First-principles data

formula & space group & functional & one-shot GW band gap [eV] & measured \\
\hline
BaSr2Mg6N6 & P-31m & G0W0@r2SCAN & 3.04 & - \\
Sr2TeBr2 & P-3m1 & G0W0@r2SCAN & 4.86 & - \\
RbLi2Sc3O6 & R3m & G0W0@r2SCAN & 6.21 & - \\
Li2HgCl4 & Imma & G0W0@r2SCAN & 4.54 & - \\
HfTi3O8 & P-1 & G0W0@r2SCAN & 4.05 & - \\
CaAlGeN3 & P21 & G0W0@r2SCAN & 5.03 & - \\
PbTeO4 & C2/c & G0W0@r2SCAN & 3.81 & - \\
(H3O)Cd(HCl)Cl2F & C2/m & G0W0@r2SCAN & 6.02 & - \\
Ga3AlO6 & Pna21 & G0W0@r2SCAN & 5.71 & Al0.5Ga1.5O3 (alloy, monoclinic beta, C2/m): band gap 5.15 eV (film, XPS energy loss onset) \\
ZnCN2 & I-42d & G0W0@r2SCAN & 5.63 & band gap 4.32 eV (indirect gap) \\
AlAsO4 & R-3 & G0W0@r2SCAN & 5.38 & - \\
KNaAl2Te2S2 & C2/c & G0W0@r2SCAN & 4.25 & - \\